Calculated properties

Formula & Space group & System & lab value & Functional & Remark & Theoretical energy band gap [eV] \\
\hline
YLaO$_{3}$ & P3m1, trigonal & pressurized to 1.5 GPa & - & PBE0 & - & 6.4 \\
GaScN$_{2}$ & R$\bar{3}$m, rhombohedral & +1% (0001) biaxial strain, out-of-plane dimension fixed & - & PBE & - & 1.5 \\
antifluorite Li$_{2}$S & Fm$\bar{3}$m, cubic & uniaxial [111] strain of -3% & - & GW (G0W0 from PBE) & - & 5.0 \\
InAlAg$_{2}$Te$_{4}$ & I$\bar{4}$, tetragonal & - & - & HSE06@PBE & - & 1.4 \\
2H-SnS2 & P-3m1 & at 1 GPa & SnS2 (2H polytype, hexagonal layered, P-3m1) at ambient pressure: band gap = 2.25 eV (single crystal, 300 K, FTIR optical absorption) & r2SCAN+D3(BJ) & - & 1.7 \\
marcasite FeS2 & Pnnm & - & - & GW (G0W0 from PBE) & - & 0.8 \\
c-BAs & - & +1.5% (001) biaxial strain & unstrained BAs (F-43m): band gap = 1.8 eV (approximate value) & GW (G0W0 from PBE) & - & 1.5 \\
hexagonal La$_{2}$O$_{2}$S & - & - & - & LDA (VWN) & - & 2.9 \\
SbBN$_{2}$ & P$\bar{4}$m2, tetragonal & - & - & PBE & doubtful: it relaxed to a cell whose proportions differ from the given one's by over 8% & 0.0 \\
B$_{2}$PSb & R3m, rhombohedral & uniaxial [0001] strain of +1.5% & - & PBE+D3 & - & 0.3 \\
chalcopyrite CuGaSe2 & I-42d & - & band gap = 1.68 eV (bulk) & LDA & - & 0.2 \\
Zn$_{2}$CaO$_{3}$ & I4/mmm, tetragonal & - & - & PBEsol & - & 1.2 \\
InP & - & uniaxial [001] strain of -3% & unstrained InP (F-43m): band gap = 1.42 eV & GW (G0W0 from LDA) & - & 1.2 \\
HgCd$_{2}$S$_{3}$ & P3m1, trigonal & - & - & PBE & - & 0.4 \\
SnSr$_{2}$ & Pnma, orthorhombic & - & - & PBE0@PBE & - & 0.9 \\
c-BP & - & +1.5% (001) biaxial strain & unstrained BP (F-43m): band gap = 2.0 eV (298 K) & PBEsol & - & 0.8 \\
ZnSiN$_{2}$ & P3m1, trigonal & pressurized to 4.5 GPa & - & HSE06@PBE & - & 2.4 \\
GaBNP & P3m1, trigonal & -3% (0001) biaxial strain & - & HSE06@PBE & - & 1.4 \\
TiHfSi$_{2}$ & P4/mmm, tetragonal & - & - & PBEsol & - & 0.0 \\
ZnO & - & -2.4% (0001) biaxial strain & unstrained ZnO (P63mc): band gap = 3.37 eV (powder, 10 K, photoluminescence) & r2SCAN+rVV10 & - & 1.1 \\
Ir$_{3}$Zr & Pm$\bar{3}$m, cubic & in the TaIr$_{3}$ lattice & - & LDA+SOC & - & 0.0 \\
MgO & Fm-3m & - & band gap = 7.8 eV (rock-salt, approximate) & r2SCAN+D3(BJ) & - & 5.9 \\
Mo$_{2}$NbW & P2/m, monoclinic & - & - & r2SCAN & - & 0.0 \\
GeSiC$_{2}$ & P$\bar{4}$m2, tetragonal & - & - & PBEsol & - & 1.4 \\
monoclinic WZnO$_{4}$ & - & - & - & HSE06@PBE & - & 4.7 \\
NiB & Cmcm, orthorhombic & - & band gap = 0 eV (metallic, no gap) & WC & - & 0.0 \\
LaCuS2 & R-3m & - & - & r2SCAN & - & 2.5 \\
BaCO$_{3}$ & R3m, rhombohedral & uniaxial [0001] strain of +4.5%, laterally clamped & - & HSE06@PBE & - & 6.3 \\
MoTiN & P3m1, trigonal & - & - & WC & - & 0.0 \\
AlB2-type ScB$_{2}$ & - & +1.6% (10$\bar{1}$0) biaxial strain & unstrained ScB2 (P6/mmm): band gap = 0 eV (a metal, no gap) & PBEsol & - & 0.0 \\
LuRh2 & Fd-3m & on the lattice of LuNi2 & unstrained LuRh2 (Laves, Fd-3m): band gap = 0 eV (a metal, no gap) & LDA & - & 0.0 \\
Sr$_{4}$S$_{3}$O & Pm$\bar{3}$m, cubic & - & - & PBE & - & 2.2 \\